DFT results

AlSc2N3 (Immm, No. 71), under uniaxial strain of +2.4% in the [010] direction / DFT-HSE06 / calculated minimum vertical band gap 2.933 eV / strain energy 5.126 meV/atom / uniaxial stress σ (positive in tension) 6.472 GPa
YAuTe2 (R-3m) / GW (G₀W₀@HSE06) / calculated minimum vertical band gap 2.733 eV
AgLi3Cl4 (R3m, No. 160) / evGW@r2SCAN / calculated minimum vertical band gap 5.990 eV
SnZrBa2O6 (Fm-3m, No. 225) / DFT-r2SCAN / calculated minimum vertical band gap 4.814 eV; vs observed: BaZr0.5Sn0.5O3 (alloy, Pm-3m): band gap = 4.2 eV (UV-vis diffuse reflectance at room temperature)
LiNaTe (F-43m, No. 216) / DFT-HSE06 / calculated minimum vertical band gap 3.307 eV
AsPO2F6 (P-1, No. 2) / DFT (LDA) / calculated minimum vertical band gap 4.871 eV
Na2CaHfTe4 (P2/m), -2.4% biaxial strain in the (001) plane, other dimensions held / HISS+SOC / calculated minimum vertical band gap 0.702 eV / strain energy 9.806 meV/atom / mean in-plane stress σ_∥ (positive = tensile) -2.247 GPa
Hg8SSe7 (P3m1, No. 156), lattice fixed to that of Cd8SSe7 / CAM-B3LYP / calculated minimum vertical band gap 2.120 eV
Pb2CsFrF6 (Fm-3m, No. 225), -2.4% biaxial (111) strain at constant perpendicular cell length / B3LYP / calculated minimum vertical band gap 4.264 eV / strain energy 7.992 meV/atom / mean in-plane stress σ_∥ (positive = tensile) -2.355 GPa
BiAlBa2O6 (Fm-3m, No. 225) / r2SCAN0 / calculated minimum vertical band gap 2.534 eV
Cd2SnSSe2 (P3m1), on the lattice of Cd2ZnSSe2 / HSE03 / calculated minimum vertical band gap 1.254 eV
TiCu2STe2 (C2/m, No. 12) / DFT-HSE06 / calculated minimum vertical band gap 0.762 eV
Pb2HfOS3 (Immm), on the lattice of Ba2HfOS3 / DFT-PBEsol / calculated minimum vertical band gap 1.314 eV
YSc2In2N5 (Cm), +4.5% biaxial strain in the (001) plane, other dimensions held / rMS-RPBEl / calculated minimum vertical band gap 1.427 eV
Rb3K3OTe2 (Fmm2) / r2SCAN+D3(BJ)-ATM / calculated minimum vertical band gap 1.863 eV
InSc3N4 (P4/mmm, No. 123), under uniaxial strain of +1% in the [001] direction / DFT-PBEsol / calculated minimum vertical band gap 0.255 eV